DFT-PBE predicts that Zn3STe2 (Cm, No. 8) (+3% biaxial strain in the (010) plane) has a lattice constant a of 7.470 Å, a lattice constant b of 12.35 Å, a lattice constant c of 7.470 Å, a density of 4.939 g/cm³, a mean distance to the nearest neighbour of 2.516 Å and a shortest distance from Te to its first shell of neighbours of 2.624 Å.
DFT-PBE predicts that elpasolite Cs2LiYCl6 (Fm-3m, No. 225) has a lattice constant a of 10.61 Å, a density of 3.191 g/cm³ and a mean distance to the nearest neighbour of 2.869 Å. In experiments on it, a = 10.479 Å (elpasolite (cubic K2NaAlF6 type), powder X-ray diffraction) and the density is 3.31 g/cm³.
DFT-PBE gives CaMnSi (P4/nmm, No. 129) (+0.75% uniaxial strain along [001]) a lattice constant a of 3.936 Å, a lattice constant c of 7.798 Å, a density of 3.384 g/cm³, a mean distance to the nearest neighbour of 2.602 Å, a shortest distance from Mn to its first shell of neighbours of 2.394 Å and a longest distance from Mn to its first shell of neighbours of 2.394 Å. When unstrained CaMnSi (P4/nmm) is measured, a = 4.172, c = 7.121 Å (powder, neutron diffraction at low temperature).
PBE+D3(BJ) predicts that InB3N3As (Pmm2, No. 25) (at 1 GPa) has a lattice constant a of 2.607 Å, a lattice constant b of 6.517 Å, a lattice constant c of 8.201 Å, a density of 3.148 g/cm³, a mean distance to the nearest neighbour of 1.553 Å and a shortest distance from In to its first shell of neighbours of 2.213 Å.
DFT-PBEsol gives BaSrCr2O6 (Fm-3m) a lattice constant a of 7.681 Å, a density of 6.229 g/cm³, a mean distance to the nearest neighbour of 2.079 Å, a shortest distance from Ba to its first shell of neighbours of 2.716 Å and a longest distance from Ba to its first shell of neighbours of 2.716 Å.
DFT-PBEsol gives Al3Ga3WO12 (R3, No. 146) a lattice constant a of 8.750 Å, a lattice constant c of 8.181 Å, a density of 6.115 g/cm³, a mean distance to the nearest neighbour of 1.888 Å, a shortest distance from Al to its first shell of neighbours of 1.850 Å and a longest distance from Al to its first shell of neighbours of 2.022 Å.
DFT-PBEsol predicts that rock-salt NiO (remark: not the ground state) has a lattice constant a of 4.101 Å, a density of 7.195 g/cm³ and a mean distance to the nearest neighbour of 2.050 Å. When NiO (Fm-3m) is measured, a = 4.17 Å (rock salt) and the density is 6.7 g/cm³ (approximate).
DFT-PBE gives willemite-II Si3N4 (I-43d) a lattice constant a of 6.508 Å, a density of 3.380 g/cm³, a mean distance to the nearest neighbour of 1.761 Å and a shortest distance from Si to another atom of 1.761 Å. Measurements on Si3N4 (β, P63/m) find a density of 3.1 g/cm³ (ceramic, hot-pressed).
DFT-PBE gives ordered Ta0.5Nb0.5C (P-6m2, No. 187) (-0.8% biaxial strain in the (0001) plane) a lattice constant a of 3.682 Å, a lattice constant c of 4.437 Å, a density of 9.493 g/cm³, a mean distance to the nearest neighbour of 2.126 Å, a shortest distance from C to its first shell of neighbours of 2.126 Å and a longest distance from C to its first shell of neighbours of 2.218 Å.
DFT-PBE gives ordered Mg0.5Zn0.5O (R-3m, No. 166) (+0.75% biaxial strain in the (0001) plane) a lattice constant a of 3.065 Å, a lattice constant c of 14.75 Å, a density of 5.052 g/cm³, a mean distance to the nearest neighbour of 2.144 Å, a shortest distance from Mg to its first shell of neighbours of 2.133 Å and a longest distance from Mg to its first shell of neighbours of 2.133 Å.
PBE+D3(BJ) predicts that ScBP2 (P-3m1, No. 164) (-0.75% uniaxial strain along [0001]) has a lattice constant a of 3.223 Å, a lattice constant c of 12.25 Å, a density of 3.547 g/cm³, a mean distance to the nearest neighbour of 2.152 Å, a shortest distance from Sc to its first shell of neighbours of 2.545 Å and a longest distance from Sc to its first shell of neighbours of 2.723 Å.
rev-vdW-DF2 predicts that WMoS2Te2 (P-6m2, No. 187) has a lattice constant a of 3.344 Å, a lattice constant c of 13.20 Å, a density of 7.781 g/cm³, a mean distance to the nearest neighbour of 2.583 Å, a shortest distance from S to its first shell of neighbours of 2.453 Å and a longest distance from S to its first shell of neighbours of 2.453 Å.
DFT-PBEsol gives LaBrCl2 (Pm, No. 6) (-1.5% uniaxial strain along [100]) a lattice constant a of 7.388 Å, a lattice constant b of 4.382 Å, a lattice constant c of 7.578 Å, a density of 4.454 g/cm³, a mean distance to the nearest neighbour of 2.947 Å and a shortest distance from La to its first shell of neighbours of 2.885 Å.
DFT-PBEsol gives FeB-type TiSi (Pnma, No. 62) (+2.4% uniaxial strain along [001]) a lattice constant a of 6.418 Å, a lattice constant b of 3.606 Å, a lattice constant c of 5.084 Å, a density of 4.288 g/cm³, a mean distance to the nearest neighbour of 2.477 Å and a shortest distance from Ti to its first shell of neighbours of 2.556 Å. In experiments on TiSi (Pnma), a = 6.55, b = 3.64, c = 4.99 Å (published cell of synthetic TiSi, on the paper's own axes). In experiments on unstrained TiSi (FeB type, Pnma), the density is 4.34 g/cm³.
DFT (r2SCAN) gives Pt2Ge3 (Pnma, No. 62) (+2.4% uniaxial strain along [001]) a lattice constant a of 16.30 Å, a lattice constant b of 3.421 Å, a lattice constant c of 6.354 Å, a density of 11.40 g/cm³, a mean distance to the nearest neighbour of 2.513 Å and a shortest distance from Ge to its first shell of neighbours of 2.499 Å.
DFT-PBE gives ordered Si0.5Ge0.375Sn0.125 (Pm, No. 6) a lattice constant a of 6.630 Å, a lattice constant b of 4.014 Å, a lattice constant c of 6.983 Å, a density of 4.012 g/cm³, a mean distance to the nearest neighbour of 2.433 Å and a β of the conventional cell of 90.01 °.